DFT results

(010)-oriented Cs2LiCuTe2 surface (space group Pccm) by r²SCAN+rVV10 -> semilocal ionisation energy 1.62 eV, semilocal electron affinity 0.32 eV
α-Ga4GeO8 by HSE06 (on a learned potential's structures, which DFT didn't relax again where its forces were small, with any size correction from that potential's own relaxations, and in HSE06's lattice) -> migration barrier for interstitial H along the easiest path, by HSE06 0.86 eV
(011)-oriented La2NiHfO6 surface (space group P21/c) by r²SCAN+U -> surface energy 1.34 J/m2
CuNiMnO4 (space group P4122) by r²SCAN+U -> density 5.70 g/cm³, energy above competing phases 43 meV/atom
Li2Ta3N4 (space group P63/mmc) by r2SCAN -> bulk modulus 205 GPa
orthorhombic perovskite NdLuO3 by r2SCAN (remark: 4f moments left out) -> net moment 0.00 μB/atom
ScTaW2C4 (space group P63mc) by PBEsol -> energy of formation -0.46 eV/atom
Ca2C3 (space group Pa-3) by a learned potential, on a structure that the potential relaxed and DFT didn't -> volume by a learned potential, on a structure that it relaxed and DFT didn't 16.48 Å³ per atom, formation energy by a learned potential, on a structure that it relaxed and DFT didn't -0.191 eV per atom, energy above rivals by a learned potential, on a structure that it relaxed and DFT didn't 47 meV per atom
scheelite-type HfSiO4 (space group I41/a), interstitial Ni by the study of a defect (r²SCAN, against HSE06's band edges) -> defect's formation energy in mid-gap, under the growth that favours it 4.38 eV, mid-gap cost of interstitial Ni from its element 4.38 eV
Bi10Ge4O23 (space group P1) by r2SCAN -> energy of formation -1.48 eV/atom
ScAlF6 (space group Fm-3m) by r2SCAN -> net moment 0.00 μB/atom
Sc2CBr (space group P63/mmc) by r2SCAN -> net moment 0.00 μB/atom
Mg4CuZn4AlSi10P20 (space group I-4) by HSE06 -> calculated band gap 1.63 eV
NaCdInI4 (space group Pnma) by HSE06 -> calculated least direct gap 2.54 eV, calculated band gap with spin-orbit coupling 2.41 eV
Sr3Al2N4 (space group Pnna) by PBEsol ΔSCF, scaled to measurement -> estimated energy of Ce³⁺'s lowest 4f-5d absorption 2.46 eV
NaGdIn11Al3F24 (space group Cmmm) by r2SCAN (remark: the magnetic order is undecided) -> net moment 0.17 μB/atom
Hf3CoIrCuInSb2 (space group Pm) by r2SCAN -> largest atomic moment 0.91 μB, magnetisation 0.00 T, size of the spin polarisation at Fermi level 0.00 %, lead of parallel spins over the best other order -21 meV per magnetic atom
Sc4SbO4(AsO4)3 (space group P-4m2) by r2SCAN -> bulk modulus 160 GPa
(021)-oriented Lu2Zr2O7 surface (space group C2/m) by r2SCAN -> surface energy 1.22 J/m2
Zn9In(CN2)10 (space group P1) by r2SCAN -> shear modulus 21 GPa, Young's modulus 57 GPa
(10-12)-oriented CaMg2Se3 surface (space group P-3m1) by r²SCAN+rVV10 -> ionization energy 5.27 eV
LuAlO3 (space group Ia-3) by r2SCAN -> volume 11.2 Å³/atom
Ca3CdZnAs2Se2 (space group R3m), neutral Se vacancy, Se-rich by r²SCAN+rVV10 -> defect formation energy 5.19 eV
(11-20)-oriented InGaS3 surface (space group R3m) by r²SCAN+rVV10 -> surface energy 0.59 J/m2
NaHf5Ti2Si7Te7 (space group Cc) by r2SCAN -> volume 24.4 Å³/atom
Zr2Be15Al2 (space group R-3m) by r2SCAN -> net moment 0.00 μB/atom
CsTiTa4Ru4Rh2Sb6 (space group P-3m1) by optB86b-vdW -> net moment 0.00 μB/atom
AlTaO4 (space group Pbcn) by r2SCAN -> bulk modulus 265 GPa
Al3AsP2 (space group Imm2) by r²SCAN+rVV10 -> net moment 0.00 μB/atom
SmPt4In (space group F-43m), (111) surface by r2SCAN -> surface energy 1.39 J/m2
RaB2O4 (space group C2/m) by r²SCAN+rVV10 -> volume 12.4 Å³/atom
(001)-oriented AgCu2TaTe4 surface (space group P-42m) by r²SCAN+rVV10 -> surface energy 0.48 J/m2